DFT results

rVV10 gives orthorhombic tin(II) oxide (space group Pmn2$_1$, #31) a volume of 20 Å^3/atom. Experimentally, SnO (P4/nmm) has a volume of 17.48 Å³/atom (diffraction).
r2SCAN gives In4AlGaSb6 (space group Pm) a volume of 33 Å^3/atom.